When LaAl2Ge2 (P-3m1) is measured, the band gap is 0 eV (a metal, no gap). r²SCAN gives LaAl2Ge2 (P-3m1) a calculated band-gap energy of 0.00 eV.
GGA-PBE predicts that TiSiO4 (Pmma) has an atomic volume of 20.8 Å3/atom.
LDA predicts that Mn2AuAl (Pmmm) (biaxial ε_∥ = -1.5%, (001) plane) has a net magnetization of 1.35 μB per atom.
Experimentally, SrTiO3 (Pm-3m) has a volume of 11.91 Å³/atom (diffraction). CHGNet 0.3.0 (machine-learned potential) predicts that SrTiO3 (R3m) has an atomic volume of 12.4 Å3/atom.
Experimentally, Ni (Fm-3m) has a volume of 10.94 Å³/atom (293 K, diffraction). GGA-PBEsol gives γ-Ni (moments aligned ferromagnetically) an atomic volume of 10.4 Å3/atom.
rigid-ion Morse (force field) predicts that MgZnO2 (R-3m) (-1% uniaxial strain along [1-100]) has a lowest zone-centre optic mode frequency (negative when imaginary) of 194.1 cm^-1.
AM05 gives ordered Sn0.1Si0.4Ge0.5 (R3m) (biaxial ε_∥ = -1%, (0001) plane) an electronic density of states near the Fermi level (within about 0.2 eV) of 0.066 states/eV per atom.
r²SCAN predicts that ScGa2In3N6 (C2/m) has a shortest Ga nearest-neighbour distance of 2.156 Å and a distance from Ga to its farthest first-shell neighbor of 2.202 Å.
PBE+D3(BJ) predicts that ordered WSe0.25S1.75 (Cm) ((100)-plane biaxial strain: -3%, cell clamped out of plane) (remark: doubtful) has an electron band mass of 0.41 mₑ.
PBE0@PBE gives Si2N2O (Cmc21) (+2% biaxial strain in the (100) plane) a calculated lowest direct band-gap energy E_dir of 7.038 eV.
LDA predicts that Rb2Te (Fm-3m) has a K_0 of 15 GPa.
PET-OMat-S (machine-learned potential) predicts that TaSi4C5 (P3m1) (remark: without LO-TO splitting) has a top zone-centre optical mode of 850 cm^-1.